Q: What does LDA give for Hf3VCN3 (Amm2) (no spin)?
A: The DOS near EF (about ±0.4 eV) is 0.409 states/eV per atom.

Task: estimate the SevenNet-l3i5 (machine-learned potential) result for ordered SrTi₀.₅Zr₀.₅O₃ (P4/mcc).
Answer: formation energy -3.17 eV/atom

Task: estimate the LDA result for HfZrTiSiO₈ (P2).
Answer: average volume per atom 11.6 Å³ per atom

Q: What does r²SCAN give for rock salt cesium iodide (under biaxial strain of +1.5% in the (001) plane) (remark: without LO-TO splitting)?
A: The ω_max(Γ) is 65 cm^-1.
In the lab, unstrained CsI (Pm-3m) shows a highest zone-centre phonon of 63.71 cm⁻¹ (measured phonon dispersion).

Task: estimate the PBE result for thallium telluride (Tl₂Te₅) (I4/m).
Answer: formation energy -0.04 eV/atom

Q: What does rev-vdW-DF2 give for lead bromide (PbBr₂) (Cmce)?
A: The first-shell Br bond distance (max.) is 3.060 Å.

Q: What does PBEsol give for lanthanum ruthenium germanide (LaRu₂Ge₂) (I4/mmm) (+2% equibiaxial strain in (110), other strain components zero)?
A: The DOS near EF (about ±0.2 eV) is 0.471 states/eV per atom, the total energy per atom referenced to zero strain is 13.21 meV atom⁻¹ and the average in-plane stress (tensile positive) is 5.416 GPa.

Q: What does PBE give for hafnium niobium carbide (HfNbC₂) (P4/mmm) (under biaxial strain of -0.8% in the (100) plane)?
A: The average volume per atom is 11.7 Å³ per atom.

Task: estimate the LDA+U result for ScCu2InO4 (C2/m) (-1.5% biaxial strain in the (010) plane) (remark: doubtful).
Answer: hole effective mass mh* harmonically averaged over directions 2.371 m_e

Task: estimate the PET-OMat-S (machine-learned potential) result for Sn₂GeSeTe₂ (P3m1).
Answer: isotropic shear modulus μ (Hill approximation) 16.01 GPa, polycrystalline Young's modulus (Hill) 40.54 GPa, single-crystal elastic constant C11 62.18 GPa, single-crystal elastic constant C12 18.62 GPa, single-crystal elastic constant C13 19.97 GPa and single-crystal elastic constant C33 31.82 GPa

Task: estimate the SevenNet-l3i5 (machine-learned potential) result for tin monoxide (SnO) (Pmn2₁) (remark: doubtful: it includes the strain energy of another functional's geometry).
Answer: structural energy difference relative to the Cmc21 form -24.59 meV atom⁻¹

Task: estimate the PET-OMat-S (machine-learned potential) result for AuPdCo2Ge4 (Pm).
Answer: isotropic shear modulus μ (Hill approximation) 42.50 GPa, polycrystalline Young's modulus (Hill) 114.7 GPa, ν (Hill average) 0.349, vL (polycrystal) 4.378 km s⁻¹, transverse acoustic velocity vT in polycrystalline form 2.109 km s⁻¹ and Debye temperature (elastic) 283.3 K

Task: estimate the r²SCAN result for Y₂GeSiO₇ (Cm) (remark: doubtful).
Answer: hole effective mass mh* harmonically averaged over directions 2.814 m_e

Q: What does PBE give for Ag4CuNiSn2 (Pm)?
A: The average volume per atom is 17.6 Å³ per atom.

Q: What does PBE0 give for ordered Si₀.₁₂₅Ge₀.₈₇₅ (P3m1) ([0001] axis strained uniaxially by -3%) (remark: doubtful: the step to a band edge, which was taken from another method's bands, may not hold here)?
A: The calculated Eg is 0.66 eV.

Task: estimate the LDA result for ruthenium platinum nickel germanide (RuPtNi₂Ge₄) (Pm) (under biaxial strain of +1.5% in the (010) plane).
Answer: first-shell Pt bond distance (max.) 2.955 Å and relative change in the (010) interplanar spacing -2.133 %

Task: estimate the PET-OMAD-S (machine-learned potential) result for In3As2Sb (P3m1).
Answer: single-crystal elastic constant C44 18.63 GPa, ν (Hill average) 0.301, estimated Vickers hardness (empirical correlation) 3.269 GPa, vL (polycrystal) 3.680 km s⁻¹, transverse acoustic velocity vT in polycrystalline form 1.962 km s⁻¹ and Debye temperature (elastic) 209.3 K

Q: What does PBEsol give for zirconium aluminum carbide (Zr₅Al₂C₃) (R-3m)?
A: The bulk modulus is 143 GPa.

Q: What does PBEsol give for InAlO3 (R32) (+1.5% uniaxial strain along [0001])?
A: The mean strain normal to the load axis is -0.342 %.

Q: What does r²SCAN give for CoAl3 (P4/mmm) (+1.6% biaxial strain in the (001) plane) (remark: without LO-TO splitting)?
A: The ω_max(Γ) is 320 cm^-1.

Q: What does r²SCAN give for an isolated sheet of hafnium tantalum selenide (HfTaSe₄)?
A: The WF is 4.88 eV.

Task: estimate the PBEsol result for rhodium platinum boride (Rh₅PtB₆) (R32) (under biaxial strain of -0.5% in the (0001) plane).
Answer: relative change in the (0001) interplanar spacing 0.792 %

Q: What does PBE give for Pb2FeNbO6 (P4/mmm) (+1% biaxial strain in the (100) plane, other dimensions held)?
A: The DOS near EF (about ±0.2 eV) is 0.258 states/eV per atom, the DOS spin polarization near EF is -51.18 %, the highest spin magnetic moment among all atomic sites is 3.543 μ_B, the total energy per atom referenced to zero strain is 2.168 meV atom⁻¹ and the average in-plane stress (tensile positive) is 3.053 GPa.
In the lab, unstrained PbFe0.5Nb0.5O3 (alloy, rhombohedral perovskite, R3) shows an ordered moment of 0.8 μB (polycrystal, for Fe, 77 K, neutron diffraction).

Task: estimate the CHGNet 0.3.0 (machine-learned potential) result for C₂Si (P3m1) (-3.6% equibiaxial strain in (0001), other strain components zero) (remark: without LO-TO splitting).
Answer: ω_max(Γ) 956 cm^-1